Simulation summary

1. Ge₂HfO₈Zr in Immm, orthorhombic, under 5 GPa pressure: r²SCAN lattice constant a 6.078 angstrom, b-axis lattice constant 6.462 angstrom, length of lattice vector c 6.604 angstrom, volumetric mass density 6.952 g cm⁻³, average distance from each atom to its closest neighbor 1.919 angstrom, mean distance between the hafnium site and the 6 closest atoms 2.055 angstrom
2. S₅SeW₂Zr in Cm, monoclinic, +1.5% equibiaxial strain in (001): r2SCAN+rVV10 lattice constant a 13.72 angstrom, b-axis lattice constant 3.388 angstrom, length of lattice vector c 8.564 angstrom, volumetric mass density 6.218 g cm⁻³, average distance from each atom to its closest neighbor 2.460 angstrom, shortest center-to-vertex distance in the W coordination polyhedron 2.382 angstrom
3. AsAuSr in Cmcm, orthorhombic: r²SCAN lattice constant a 4.491 angstrom, b-axis lattice constant 7.766 angstrom, length of lattice vector c 8.524 angstrom, volumetric mass density 8.032 g cm⁻³, average distance from each atom to its closest neighbor 2.844 angstrom, avg. distance from Sr to its 12 NNs 3.355 angstrom
4. LaPdSn in P-62m: GGA-PBEsol lattice constant a 7.594 angstrom, length of lattice vector c 4.177 angstrom, volumetric mass density 8.692 g cm⁻³, average distance from each atom to its closest neighbor 2.928 angstrom
5. D019 Ir₃W: r²SCAN lattice constant a 5.510 angstrom, length of lattice vector c 4.396 angstrom, volumetric mass density 21.86 g cm⁻³, average distance from each atom to its closest neighbor 2.712 angstrom; vs observed: a = 5.499, c = 4.394 Å (powder, time-of-flight neutron diffraction)
6. ZrNbWPd in Immm, -2% uniaxial strain along [010]: r²SCAN lattice constant a 3.443 angstrom, b-axis lattice constant 4.430 angstrom, length of lattice vector c 18.08 angstrom, volumetric mass density 11.43 g cm⁻³, average distance from each atom to its closest neighbor 2.803 angstrom, shortest center-to-vertex distance in the Pd coordination polyhedron 2.798 angstrom
7. Cs2Li4Br5Cl in I-42m: HSE06 lattice constant a 6.009 angstrom, length of lattice vector c 19.59 angstrom, volumetric mass density 3.420 g cm⁻³, average distance from each atom to its closest neighbor 2.688 angstrom, shortest center-to-vertex distance in the Cs coordination polyhedron 3.668 angstrom, largest Cs–ligand distance in the first coordination shell 3.722 angstrom
8. BaZrN2 in P4/nmm: r²SCAN lattice constant a 4.171 angstrom, length of lattice vector c 8.401 angstrom, volumetric mass density 5.830 g cm⁻³, average distance from each atom to its closest neighbor 2.236 angstrom, shortest interatomic distance involving Zr 1.993 angstrom; vs observed: a = 4.161, c = 8.392 Å (powder, diffraction)
9. BaP₃ in C2/m, monoclinic: HSE06 lattice constant a 11.72 angstrom, b-axis lattice constant 7.692 angstrom, length of lattice vector c 4.759 angstrom, volumetric mass density 3.857 g cm⁻³, average distance from each atom to its closest neighbor 2.442 angstrom, angle β between the conventional lattice vectors a and c 112.5 degrees
10. Ag₂Ga₂GeO₆ in C2/m, monoclinic, under 3 GPa pressure: GGA-PBEsol lattice constant a 5.051 angstrom, b-axis lattice constant 8.762 angstrom, length of lattice vector c 6.241 angstrom, volumetric mass density 6.411 g cm⁻³, average distance from each atom to its closest neighbor 1.944 angstrom, shortest center-to-vertex distance in the Ga coordination polyhedron 1.959 angstrom
11. FeNiY₂ in P4/mmm, tetragonal: r²SCAN lattice constant a 3.385 angstrom, length of lattice vector c 6.970 angstrom, volumetric mass density 6.080 g cm⁻³, average distance from each atom to its closest neighbor 2.942 angstrom, avg. distance from Fe to its 8 NNs 2.998 angstrom
12. BaMo₂O₈Sr in Pm, monoclinic, +1.6% equibiaxial strain in (100): HSE06 lattice constant a 4.500 angstrom, b-axis lattice constant 5.949 angstrom, length of lattice vector c 7.618 angstrom, volumetric mass density 4.445 g cm⁻³, average distance from each atom to its closest neighbor 1.882 angstrom, shortest center-to-vertex distance in the Mo coordination polyhedron 1.732 angstrom
13. CdMg₂Se₄Zn in Cm, monoclinic, -0.8% equibiaxial strain in (001): r²SCAN lattice constant a 15.35 angstrom, b-axis lattice constant 4.155 angstrom, length of lattice vector c 7.286 angstrom, volumetric mass density 4.360 g cm⁻³, average distance from each atom to its closest neighbor 2.520 angstrom, shortest center-to-vertex distance in the Zn coordination polyhedron 2.465 angstrom
14. I₄KRb₂Tl in P2/m, monoclinic, [100] axis strained uniaxially by +2.4%: r²SCAN lattice constant a 9.075 angstrom, b-axis lattice constant 5.087 angstrom, length of lattice vector c 8.762 angstrom, volumetric mass density 4.013 g cm⁻³, average distance from each atom to its closest neighbor 3.594 angstrom, shortest center-to-vertex distance in the Tl coordination polyhedron 3.565 angstrom
15. CoGe₂ in I4/mcm, tetragonal: r²SCAN lattice constant a 5.708 angstrom, length of lattice vector c 5.035 angstrom, volumetric mass density 8.268 g cm⁻³, average distance from each atom to its closest neighbor 2.488 angstrom; vs observed: CoGe2 (face-centered orthorhombic): density = 7.5 g/cm³
16. AlAs, +0.5% equibiaxial strain in (111): r²SCAN lattice constant a 5.691 angstrom, volumetric mass density 3.672 g cm⁻³, average distance from each atom to its closest neighbor 2.459 angstrom, shortest center-to-vertex distance in the Al coordination polyhedron 2.459 angstrom, largest Al–ligand distance in the first coordination shell 2.466 angstrom, out-of-plane strain normal to (111) -0.237 %; vs observed: unstrained AlAs (cubic, F-43m): a = 5.662 Å; unstrained AlAs (zincblende, F-43m): density = 3.76 g/cm³